Computed values

| Crystal | Symmetry | Case | Theory | Remark | Result | experiment |
|---|---|---|---|---|---|---|
| rhombohedral ordered Hf0.75Zr0.25C | R-3m | - | PBE | - | volume 13 Å^3/atom | - |
| GeSi4C4Sn | Imm2 | +2% biaxial strain in the (001) plane | MACE-MPA-0 (machine-learned potential) | - | E(ε) − E(0) 6.734 meV/atom; average in-plane stress (tensile positive) 4.000 GPa | - |
| MgZrO3 | R3c | - | PBE | - | static k value 20 | - |
| hexagonal InS (indium monosulfide) | P63/mmc | - | PBE+D3(BJ) | - | calculated electronic band gap 0.8 eV | InS (β, orthorhombic, Pnnm): band gap 2.07 eV (indirect) |
| tetragonal La2FeTiO6 | P4/mmm | 6 GPa | AM05 | - | electronic DOS in a window of about ±0.2 eV centered on the Fermi energy 0.277 states/eV per atom; spin polarisation of the electronic states near the Fermi level -64.56 %; largest local spin magnetic moment μ_spin 3.100 μ_B | - |
| L10 CoPt | P4/mmm | spins alternating (001) planes | PBEsol | - | volume 13 Å^3/atom | CoPt (P4/mmm): volume 13.34 Å³/atom (diffraction) |
| La | Im-3m | - | r2SCAN | doubtful: the cell is unstable against strain in DFT | C11 -23.43 GPa; C12 40.82 GPa; C44 1.82 GPa | C44 10 GPa (bcc, bcc phase, stabilised by temperature) |
| tetragonal HfZr2SnO8 | I-4 | - | HSE06@PBE | - | calculated electronic band gap 5.5 eV | - |
| Sn2VSe6 | - | two-dimensional crystal, +3% in-plane biaxial strain | r2SCAN | - | workfunction 6.1 eV | - |
| trigonal ordered W0.5Mo0.5Te2 | P-3m1 | (0001) biaxial strain, ε = -1.6% | rev-vdW-DF2 | doubtful | E(ε) − E(0) 6.526 meV/atom | - |
| cubic CoGe (cobalt monogermanide) | Pm-3m | - | r2SCAN | - | volume 12 Å^3/atom | - |
| orthorhombic In2GaNAs2 | Imm2 | - | PBE | - | volume 22 Å^3/atom | - |
| rhombohedral Ce2SnPbO6 | R3 | (0001) biaxial strain, ε = +2% | PET-OMat-S (machine-learned potential) | doubtful | E(ε) − E(0) 6.499 meV/atom; average in-plane stress (tensile positive) 2.939 GPa | - |
| WZ indium(III) arsenide | - | - | r²SCAN+D3(BJ) | without LO-TO splitting | highest Γ-point phonon frequency 217 cm-1 | InAs (P63mc): highest zone-centre phonon 217.2 cm⁻¹ (nanostructure, 78 K, Raman scattering) |
| tetragonal V2S5 (divanadium pentasulfide) | I4/mmm | - | PET-MAD-S 1.6 (machine-learned potential) | - | volume 29 Å^3/atom | - |
| monoclinic Li3In2CoO6 | C2/m | - | PET-OMAD-S (machine-learned potential) | - | volume 10 Å^3/atom | - |
| orthorhombic ordered Sn0.25Ge0.25Si0.5O2 | Pmmm | - | PBE | - | E_f -2.0 eV per atom | - |
| Ba2YNbO6 | Fm-3m | -4.5% uniaxial strain along [111], other dimensions held | PBEsol | - | m_e* 0.60 mₑ | - |
| monoclinic Zr3VS8 | P2/m | - | LDA | - | magnetic moment 0.1 Bohr magnetons per atom | - |
| tetragonal GaSbP2 | P-4m2 | using the GaAlP2 cell parameters | r2SCAN | - | calculated electronic band gap 0.0 eV | - |
| Hf3VO8 | Amm2 | on the lattice of Hf3SnO8 | PBE | - | mean NN distance 2.001 angstrom; average distance from the V site to its 4 nearest neighbors 1.962 angstrom | - |
| monoclinic ZrTe3 (zirconium tritelluride) | P21/m | - | HSE06 | - | calculated electronic band gap 0.0 eV | band gap 0 eV (monoclinic, a metal, no gap) |
| rhombohedral AlGaO3 | R-3 | - | TPSS | doubtful: it includes the strain energy of another functional's geometry | E_f -2.5 eV per atom | - |
| trigonal ordered MoS1.5Se0.5 | P3m1 | +0.5% [1-100] uniaxial strain | PBE+D3(BJ) | - | unit cell dimension a 3.190 angstrom; c 12.22 angstrom; D_calc 5.675 g/cm³; mean NN distance 2.421 angstrom; shortest Mo–X distance (X in the first shell) 2.397 angstrom; longest Mo bond length in the first coordination shell 2.522 angstrom | - |
| tetragonal Li2MgZrO4 | I-4m2 | +1.6% [001] uniaxial strain | rigid-ion Morse (force field) | - | E(ε) − E(0) 0.665 meV/atom; uniaxial stress (+ tensile, − compressive) 1.298 GPa | - |
| trigonal Pb5SiC2 | P3m1 | (0001) biaxial strain, ε = +1.5% | r2SCAN | - | volume 24 Å^3/atom | - |
| hexagonal ordered Na0.5Li0.5Se | P-6m2 | - | r2SCAN | - | E_f -1.0 eV per atom | - |
| cubic AlN (aluminum nitride) | Fm-3m | (111) biaxial strain, ε = +2% | PBE | - | E(ε) − E(0) 13.98 meV/atom; average in-plane stress (tensile positive) 12.77 GPa | - |
| orthorhombic ordered In0.5Ga0.25Al0.25Sb | Pmm2 | (001) biaxial strain, ε = -1% | PBEsol | - | unit cell dimension a 4.430 angstrom; unit cell dimension b 8.862 angstrom; c 6.387 angstrom; D_calc 5.386 g/cm³; mean NN distance 2.698 angstrom; shortest In–X distance (X in the first shell) 2.793 angstrom | - |
| rock-salt potassium bromide | Fm-3m | 3 GPa | rSCAN | - | calculated electronic band gap 5.3 eV | KBr (NaCl structure, Fm-3m) at ambient pressure: band gap 7.5 eV (approximate value) |
| MoSeTe | R3m | - | PBE+D3(BJ) | - | unit cell dimension a 3.388 angstrom; c 19.59 angstrom; D_calc 7.739 g/cm³; mean NN distance 2.593 angstrom; shortest Mo–X distance (X in the first shell) 2.536 angstrom; longest Mo bond length in the first coordination shell 2.707 angstrom | - |
| MgC2 | I4/mmm | - | CHGNet 0.3.0 (machine-learned potential) | - | wavenumber of the lowest-lying optical phonon at the Brillouin zone centre (negative if imaginary) 242.0 cm-1 | - |